Relaxed structures from a DFT study of Si (Fd-3m) with S on 3.12% of the Si sites (1.5×10²¹ cm⁻³); periodic array of neutral dopants, at the undoped r2SCAN lattice

They can include metastable forms, forms that only their symmetry keeps from distorting, and reference structures, such as a clean host or a free molecule. Many lattices were held, and may come from another functional.

A doped cell (Si31S), relaxed in r2SCAN on the undoped crystal's lattice:
{"group": "I-43m", "cell": {"a": 10.889}, "sites": [["S", "2a", 0, 0, 0], ["Si", "6b", 0, 0, 0.5], ["Si", "8c", 0.1303, 0.1303, 0.8697], ["Si", "24g", 0.0018, 0.2501, 0.2501], ["Si", "24g", 0.1245, 0.3745, 0.6255]]}
